DFT results

Calculations on Ir1 La2 Pd3 Sn4 (C222, orthorhombic) with HSE06 yield a near-Fermi-level density of states (DOS, window half-width ≈ 0.4 eV) of 0.458 states/eV per atom.
Calculations on a neutral Mg-on-Ni antisite (16-fold site) in MgNi3 (P-4m2) (24-atom cell) with r2SCAN+rVV10 yield a near-Fermi-level density of states (DOS, window half-width ≈ 0.4 eV) of 0.900 states/eV per atom.
Calculations on an Ag-on-Al substitution (Ag$_\text{Al}$) in Al1 V3 (Pm$\bar{3}$n, cubic) (25% Ag) with HSE06 yield a near-Fermi-level density of states (DOS, window half-width ≈ 0.4 eV) of 0.746 states/eV per atom, a spin polarization around the Fermi energy of -3.84 %, a total spin moment m$_s$ of the cell of 3.94 μ_B and a maximum spin magnetic moment on a single atom of 0.260 μ_B.
With HISS, we obtain for a Mo-on-Nb substitution (Mo$_\text{Nb}$) in C4 Nb1 Ta2 V1 (R$\bar{3}$m, rhombohedral) (1 in 4) a near-Fermi-level density of states (DOS, window half-width ≈ 0.4 eV) of 0.270 states/eV per atom.
With HISS+SOC, we obtain for the (101) Al3 Ru2 Zn1 surface (P4/mmm, tetragonal) (8.7 Å film) (remark: doubtful: it includes the strain energy of another functional's geometry) a specific surface energy of 2.57 J/m².
Calculations on the (100) Au2 Cu1 surface (Pnma, orthorhombic) (8.3 Å film) with HSE06 yield a near-Fermi-level density of states (DOS, window half-width ≈ 0.2 eV) of 0.221 states/eV per atom.
With r2SCAN+D3(BJ), we obtain for the (001) surface of InTaO4 (C2/m) (13.2 Å film) a conduction band minimum below the vacuum level of 5.67 eV.
With r2SCAN, we obtain for a N-on-S substitution (NS) (site 1 of 6) in Hg2 S6 Se1 Zn5 (Cm, monoclinic) (8.33% N) a lattice parameter along the a axis of 12.95 Å, a unit cell dimension b of 3.812 Å, a lattice constant c of 11.88 Å, a ⟨d$_{NN}$⟩ (dopant site, 4-fold coordination) of 2.009 Å and a per-atom volume change ΔV/V$_0$ of -3.540 %.
Calculations on Ba2CrNbO6 (Fm-3m) with HSE06 (remark: not the ground state) yield a theoretical largest energy gap near the Fermi level of 3.417 eV, a theoretical energy of the lowest unoccupied state relative to the highest occupied state of 3.417 eV and a maximum spin magnetic moment on a single atom of 2.601 μ_B.
With PBEsol, we obtain for Ni3In (P63/mmc) a heat of formation of -0.10 eV atom⁻¹. Measurements on it find a formation enthalpy of -47.1 kJ/mol (at 298 K).
With HSE06, we obtain for IrSbS (Pca21) a V/N of 18.3 Å³/atom. Measurements on it find a volume of 18.23 Å³/atom (diffraction).
Calculations on Ga substituting for Si in ThSi2-type YSi2 (I41/amd) (1 in 36) with r2SCAN yield a near-Fermi-level density of states (DOS, window half-width ≈ 0.4 eV) of 0.400 states/eV per atom.
Calculations on a Cd-on-Mn substitution (CdMn) in L21 MnCo$_2$Ge (1 in 8) with PBEsol yield a substitution energy of 1.83 eV.
Calculations on a neutral Te vacancy in BaAg3Te3 (R-3) (28-atom cell) with PBEsol yield a near-Fermi-level density of states (DOS, window half-width ≈ 0.4 eV) of 0.414 states/eV per atom.
With PBEsol, we obtain for Mn1 Ni4 Pt2 (P$\bar{1}$, triclinic) a lattice parameter along the a axis of 2.664 Å, a unit cell dimension b of 4.463 Å, a lattice constant c of 7.551 Å, a density of 13.20 g/cc, a mean distance to the closest neighbouring atom of 2.490 Å and a mean bond length at the Mn site for 12-fold coordination of 2.645 Å.
With r2SCAN, we obtain for Al2 Ni1 Pd6 (Fmmm, orthorhombic) a heat of formation of -0.57 eV atom⁻¹.
With HSEsol, we obtain for the (010) Mo3 Nb2 Ta1 surface (Amm2, orthorhombic) (9.6 Å film) a work function φ of 3.75 eV.
With LDA, we obtain for the (100) Ni2 Pd5 surface (I4/mmm, tetragonal) (6.7 Å film) a near-Fermi-level density of states (DOS, window half-width ≈ 0.2 eV) of 1.920 states/eV per atom, a spin polarization around the Fermi energy of -37.53 % and a maximum spin magnetic moment on a single atom of 0.895 μ_B.
Calculations on Pt3 S1 Se3 Te2 (Cm, monoclinic) with rVV10 yield a near-Fermi-level density of states (DOS, window half-width ≈ 0.4 eV) of 0.301 states/eV per atom.
With LDA, we obtain for Cr1 Ru4 V3 (Im$\bar{3}$m, cubic) (remark: doubtful: it includes the strain energy of another functional's geometry) an E$_{mix}$ (ref. VRu and CrRu, both Pm$\bar{3}$m) of -12.54 meV/atom.
With LDA, we obtain for the (001) In1 Sn1 surface (Pmmn, orthorhombic) (13.4 Å film) (remark: doubtful: it includes the strain energy of another functional's geometry) a specific surface energy of 0.44 J/m².
Calculations on a (10$\bar{1}$0)-oriented film of N1 O2 Zr8 (about 12 Å thick (on the ordered crystal's own axes), with Se for the outermost O) with PBEsol yield a mean distance to the closest neighbouring atom of 2.237 Å, a thickness between the outermost atoms of 11.60 Å and a nearest-neighbor distance between a substituted site and the rest of the film of 2.699 Å.
With SevenNet-l3i5 (machine-learned potential), we obtain for Ge2 La1 Ni1 Pd1 (P4/nmm, tetragonal) a heat of formation of -0.82 eV atom⁻¹.
With HSE06, we obtain for the (10$\bar{1}$0) Cd2 Pb4 Se5 Te1 surface (P$\bar{3}$m1, trigonal) (11.0 Å film) a theoretical E$_{gap}$ of 1.32 eV.
With PBEsol+DMFT, we obtain for a neutral Sn-on-S antisite (Sn$_\text{S}$) (next to 2 Sn and 1 V) in S8 Sn3 V1 (R$\bar{3}$m, rhombohedral) (24-atom cell) a maximum PM-phase persistent d-shell moment of 2.091 μ_B and a largest instantaneous d-shell magnetic moment of 2.479 μ_B.
Calculations on a Nb-on-Bi substitution (NbBi) in Bi2 O6 Sr1 (P$\bar{3}$1m, trigonal) (16.7% Nb) with r2SCAN yield a lattice parameter along the a axis of 5.553 Å, a lattice constant c of 5.346 Å, a ⟨d$_{NN}$⟩ (dopant site, 6-fold coordination) of 2.007 Å and a per-atom volume change ΔV/V$_0$ of -1.553 %.
With MS-B86bl, we obtain for a neutral vanadium-on-Nb antisite in Ge2 Nb1 Sb2 V1 (P4mm, tetragonal) (24-atom cell) a near-Fermi-level density of states (DOS, window half-width ≈ 0.4 eV) of 0.299 states/eV per atom.
With r2SCAN+SOC, we obtain for the (10$\bar{1}$0) C1 Co1 Zr1 surface (P$\bar{6}$2m, hexagonal) (5.1 Å film) a specific surface energy of 2.44 J/m².
Calculations on the (10$\bar{1}$0) Au3 In1 Mg4 surface (R$\bar{3}$m, rhombohedral) (5.4 Å film) with PET-OMat-S (machine-learned potential) (remark: doubtful: the cells may differ in a second way, such as a distortion that only some of them made, so their differences needn't come from the stated change) yield a specific surface energy of 0.67 J/m².
Calculations on the (010) Al3 As1 B2 P4 surface (Cm, monoclinic) (3.6 Å film) with PBEsol yield a specific surface energy of 0.75 J/m².
Calculations on a W-on-Mo substitution (WMo) (site 1 of 4) in Mo7 Nb1 (P4/mmm, tetragonal) (1 in 28) with PBEsol yield a near-Fermi-level density of states (DOS, window half-width ≈ 0.4 eV) of 0.539 states/eV per atom.
With PBEsol, we obtain for Ba2 H3 I1 (P$\bar{3}$m1, trigonal) a theoretical largest energy gap near the Fermi level of 2.001 eV and a theoretical energy of the lowest unoccupied state relative to the highest occupied state of 2.001 eV.